Computed values

PBE predicts that TiTaGeSi3 (C2, No. 5) has a N(E) within ~0.2 eV of EF of 0.278 states/eV per atom.

r²SCAN gives Sn4SSeTe2 (Pm, No. 6) (+0.8% biaxial strain in the (001) plane) a unit cell dimension a of 6.550 Å, a b of 4.225 Å, a cell length c of 8.875 Å, a crystallographic density Dx of 5.686 g cm⁻³, an average distance from each atom to its closest neighbor of 2.775 Å and a shortest Te–neighbor distance in the first coordination shell of 2.965 Å.

GFN1-xTB (tight binding) gives W3MoS7Se (P3m1, No. 156) (-1.5% uniaxial strain along [1-100]) a V/N of 17.1 Å³ per atom.

PBE gives Mo2Ru2CP3 (P3m1) an E_form of -0.20 eV per atom.

PBE predicts that HfZrSi2O8 (I-4m2, No. 119) (-0.5% biaxial strain in the (110) plane) has a V/N of 11.0 Å³ per atom.

HSE06@PBE gives MgGeAs2 (magnesium germanium arsenide) (Pna2_1, No. 33) a computed direct band gap of 1.509 eV.

PBE0 predicts that W4S5Se3 (P3m1, No. 156) (-3% biaxial strain in the (0001) plane) has a computed band gap of 1.74 eV.

PBEsol gives Ni3Ag3Sn2 (Pmm2, No. 25) a V/N of 15.3 Å³ per atom.

LDA gives Rb2BaZnF6 (P4/mmm) a C33 of 128.2 GPa and a C44 of 2.26 GPa.

GLLB-SC gives HfTiO4 (hafnium titanate) (P-4m2, No. 115) (on the lattice of HfZrO4) a computed direct band gap of 4.069 eV.

In experiments on unstrained SrRuO3 (Pnma), the volume is 12.08 Å³/atom (diffraction). SevenNet-0 (machine-learned potential) gives tetragonal perovskite SRO (I4/mcm, No. 140) (-2.4% uniaxial strain along [100]) a V/N of 12.5 Å³ per atom.

r²SCAN predicts that Ag3In3N2Bi2 (P4mm, No. 99) has a computed band gap of 0.00 eV.

PBE predicts that CrMn3O8 (C2/m, No. 12) has a unit cell dimension a of 8.873 Å, a b of 5.768 Å, a cell length c of 4.431 Å, a crystallographic density Dx of 5.049 g cm⁻³, an average distance from each atom to its closest neighbor of 1.892 Å and a β (conventional cell) of 90.02 degrees.

PBEsol gives calcite-type gallium borate (remark: without LO-TO splitting) an ω_max(Γ) of 1232 cm-1.

In experiments on unstrained HfS3 (monoclinic P2_1/m, P21/m), the band gap is 2.45 eV (single crystal, UV-VIS absorption). GW (G₀W₀@PBE) predicts that HfS3 (hafnium trisulfide) (P2_1/m, No. 11) (+4.5% biaxial strain in the (001) plane) has a computed band gap of 2.06 eV.

PBE+U predicts that Sr3ScVO6 (C2/c, No. 15) has a total magnetic moment per atom of 0.18 μB/atom.

PBEsol gives InScO3 (P6_3/mmc, No. 194) a lowest optical phonon frequency at Γ (imaginary shown as negative) of 67.47 cm-1.

PBE+D3(BJ) predicts that AlB7N8 (Imm2, No. 44) has a unit cell dimension a of 2.576 Å, a b of 26.62 Å, a cell length c of 4.530 Å, a crystallographic density Dx of 2.295 g cm⁻³ and an average distance from each atom to its closest neighbor of 1.477 Å.

Measurements on BiFeO3 (R3c) find an ordered moment of 3.9 μB (for Fe, give or take 0.2, including the spin that spreads onto neighbouring oxygen, at 5 K, by inelastic neutron scattering, on a single crystal). LDA gives alpha-bismuth ferrite a maximum local spin moment of 3.808 μ_B.

PBEsol gives half-Heusler ErNiSb (F-43m) a mean carrier speed at the Fermi energy of 0.944 10⁵ m/s and a maximum local spin moment of 2.629 μ_B.

Measurements on InGaO3 (P63/mmc) find a volume of 11.42 Å³/atom (diffraction). MACE-MPA-0 (machine-learned potential) gives InGaO3 (P6_3/mmc, No. 194) a V/N of 12.0 Å³ per atom.

PBEsol predicts that PbSn (R-3m, No. 166) (-3% biaxial strain in the (10-10) plane) has a V/N of 28.0 Å³ per atom.

PBEsol predicts that ferroelectric orthorhombic zirconia (+1% biaxial strain in the (100) plane) has a directionally averaged hole effective mass (harmonic mean) of 1.808 m_e, an energy relative to the unstrained structure of 2.847 meV/atom and an average in-plane normal stress (+ tensile, − compressive) of 4.046 GPa.

MACE-MPA-0 (machine-learned potential) gives layered perovskite distrontium ruthenate (I4/mmm, No. 139) (+0.8% biaxial strain in the (001) plane) an energy relative to the unstrained structure of 0.936 meV/atom and an average in-plane normal stress (+ tensile, − compressive) of 1.289 GPa.

SevenNet-l3i5+D3(BJ) (machine-learned potential) predicts that Zn2SnGeO6 (R3, No. 146) has a polycrystalline shear modulus in the Voigt-Reuss-Hill approximation of 82.58 GPa, an aggregate Young's modulus Y (VRH) of 216.0 GPa, a C11 of 329.3 GPa, a C12 of 153.1 GPa, a C13 of 118.7 GPa and a C33 of 263.9 GPa.

In the lab, unstrained NbNO (P21/c) shows a volume of 10.65 Å³/atom (diffraction). PET-MAD-S 1.6 (machine-learned potential) gives NbNO (I41md) (-1.5% biaxial strain in the (001) plane) a V/N of 12.9 Å³ per atom.

r²SCAN gives PtInSn (P4/mmm) (remark: doubtful: it includes the strain energy of another functional's geometry) an E − E(Pmmn ordering) of 9.385 meV/atom.

r²SCAN gives rock-salt vanadium carbide (Fm-3m, No. 225) a N(E) within ~0.2 eV of EF of 0.547 states/eV per atom and a mean carrier speed at the Fermi energy of 4.822 10⁵ m/s.

HSE06@PBE predicts that MgCdTe2 (R3m, No. 160) (-2% biaxial strain in the (0001) plane) has a computed band gap of 2.13 eV.

PW91 predicts that ZnGeN2 (zinc germanium nitride) (P-6m2, No. 187) has a N(E) within ~0.2 eV of EF of 0.400 states/eV per atom.

LAK gives Sr6CN2Te (P4/mmm, No. 123) (on the lattice of Sr6CN2Se) a computed band gap of 0.37 eV.

r²SCAN gives Hf2VWSi4 (Pmmm, No. 47) a N(E) within ~0.2 eV of EF of 0.642 states/eV per atom.